formula	symmetry	case	functional	remark	result	experiment
Y2RuGe2	C2/m	-	DFT (r2SCAN)	-	mass per unit volume 6.83 g/cm3; energy above the lowest-energy combination of other phases 1 meV atom⁻¹; atomisation energy per atom 5.34 eV per atom; total density of states (TDOS) at E_F 0.50 per eV per atom	-
CdCN2	R-3m	-	first-order quasi-harmonic phonons in HSE06 (with r2SCAN's k-mesh correction)	-	quasi-harmonic atomic volume at 300 K (HSE06) 13.53 Å³ per atom; fraction of the positive contribution to thermal expansion canceled by modes with negative Grüneisen parameters at 300 K (HSE06) 0.00 %	volume 13.10 Å³/atom (diffraction)
ordered chalcopyrite zinc tin phosphide	-	gap: HSE06, wavelength: 589, thickness: 500	r2SCAN+rVV10 with independent particles and HSE06's gap, where absorption reaches 1 per μm	-	absorption onset (α = 1 μm⁻¹) 1.78 eV	-
chalcopyrite cadmium silicon arsenide	-	-	HSEsol	-	computed smallest direct gap 1.54 eV; bandgap calculated with spin–orbit coupling (SOC) 1.49 eV; mass per unit volume 5.17 g/cm3; energy above the lowest-energy combination of other phases -54 meV atom⁻¹	band gap 1.55 eV (chalcopyrite, 298 K, direct), band gap 1.6 eV, density 5.12 g/cm³ (chalcopyrite, X-ray density, X-ray diffraction)
Zr3N4	Pnma	(201) surface	DFT (r2SCAN)	may be polar	γ_surf 1.92 J m-2	-
Gd7Ti8O26	P1	-	r2SCAN+U	-	G-modulus 67 GPa; Young's modulus 172 GPa	-
NdFeGe2	P21/m	-	DFT (LDA)	-	G-modulus 66 GPa; Young's modulus 167 GPa	-
forsterite (magnesium orthosilicate)	Pnma	-	Boltzmann equation in r2SCAN+U	-	wave-like tunneling fraction of the lattice thermal conductivity at 300 K from the Boltzmann transport equation with r2SCAN+U 5.00 %; ratio of maximum to minimum directional lattice thermal conductivity at 300 K from the Boltzmann transport equation with r2SCAN+U 2.13; r2SCAN+U BTE phonon thermal conductivity κ_ph in the direction of poorest heat conduction at 300 K 6.55 W m-1 K-1; mean fractional linewidth ⟨Γ/ω⟩ at T = 300 K from the r2SCAN+U phonon Boltzmann equation 1.20 %; r2SCAN+U direction-averaged lattice thermal conductivity κ_L at 300 K 10.9 W m-1 K-1	thermal conductivity 4.8 W/(m K) (forsterite, 298 K, average of literature measurements, mostly 20-35 C)
Ba2ZnTeO6	Fm-3m	temperature: 300	Boltzmann equation in the hybrid HSE06	-	average κ_L at 300 K (HSE06, BTE) 3.76 W m-1 K-1; phonon thermal conductivity κ_ph in the direction where it is lowest, from the Boltzmann equation with HSE06 at 300 K 3.76 W m-1 K-1; κ_ph anisotropy ratio (max/min, 300 K, HSE06-BTE) 1.00; average phonon broadening relative to mode frequency at 300 K from the BTE with the HSE06 hybrid functional 2.42 %	-
Sc2Pd	Fd-3m	-	DFT (r2SCAN)	-	ΔE_f -0.66 eV per atom	-
Tl3AsSe3	Cm	(20-1) surface	r2SCAN+rVV10	perhaps lowered by a distortion	γ_surf 0.27 J m-2	-
SrCaSn	Pnma	-	r2SCAN+rVV10	-	compression modulus 33 GPa	-
MgSiO3 (magnesium metasilicate)	P-1	-	AMSET (on r2SCAN's bands)	-	μ_n (photodiode) 42.0 cm2/V·s; photodiode hole mobility μ_h 0.6 cm2/V·s	-
BaAgTeF	P4/nmm	-	G0W0 from r2SCAN (with r2SCAN's spin-orbit coupling added)	-	computed smallest direct gap from G0W0 with spin-orbit coupling 2.61 eV; computed G₀W₀+SOC gap difference E_g(direct) − E_g(fundamental) 0.00 eV	-
LuBi2O4Cl	P4/mmm	-	the Bethe-Salpeter equation for an X-ray absorption spectrum (on r2SCAN's bands)	-	Cl K-edge XANES first-peak cross section (BSE) 0.23 Mb	-
Ba2La2O5	Pnma	-	hybrid DFT (HSE06)	-	ΔE_f -3.04 eV per atom	-